oxygen vacancy in amorphous In–Ga–Zn–O (In:Ga:Zn = 1:3:6), mean over samples, Fermi level at the conduction band minimum, against ½O2
functional: DD-PBE0
remark: a learned potential made the glass; not checked against measurements
site-minimum formation energy, charge +2: 3.56 eV
site-minimum formation energy, charge 0: 2.59 eV

alpha-quartz SiO2 (P3221), Os on Si's site, charge +1, spin 1/2, about C2 symmetry, nucleus: Si with 4 O at 1.59 to 1.67 Å, 3.15 Å from the atom with the most spin, mean of 2 alike
functional: hybrid DFT (HSE06)
remark: the isotropic part lacks core polarization
Si-29 contact hyperfine constant: -12.2 MHz
axial component b of the ²⁹Si hyperfine tensor (A∥ = a + 2b): -1.54 MHz

hexagonal hafnium diboride
functional: rev-vdW-DF2
V/N: 10 Å^3/atom
experiment: volume 9.90 Å³/atom (diffraction)

monoclinic hafnium(IV) oxide, substitutional carbon impurity at the oxygen site, charge +3, spin 1/2, on the O site with 3 Hf at a mean 2.08 Å, about C1 symmetry, nucleus: Hf with 7 O at 2.07 to 2.20 Å, 2.91 Å from the atom with the most spin
functional: hybrid DFT (HSE06)
remark: the isotropic part lacks core polarization
isotropic hyperfine coupling constant of ¹⁷⁷Hf: 14.7 MHz
b(¹⁷⁷Hf) in A∥ = a + 2b: 1.73 MHz